{"formula": "Mg4SSeTe2", "sg": "P-42m", "case": "-0.5% biaxial strain in the (001) plane", "xc": "HSE06@PBE", "theoretical band gap Eg [eV]": 2.51}
{"formula": "ordered ZrS0.25Se1.5Te0.25", "sg": "No. 6", "xc": "LDA", "density of states N(E) averaged over approximately EF ± 0.4 eV [states/eV per atom]": 0.403}
{"formula": "CsVMo2O8", "sg": "No. 164", "xc": "PBEsol", "a [Å]": 5.665, "c [Å]": 7.950, "crystal density [g/cm3]": 3.786, "mean nearest-neighbour distance [Å]": 1.896, "shortest V–neighbor distance in the first coordination shell [Å]": 1.947, "longest V–X distance (X = first-shell neighbor) [Å]": 1.947, "experimental value": "a = 5.662, c = 7.976 Å (diffraction)"}
{"formula": "ordered W0.75Mo0.25O3", "sg": "No. 107", "case": "+0.8% uniaxial strain along [001]", "xc": "r2SCAN", "average strain perpendicular to the loading direction [%]": -0.125}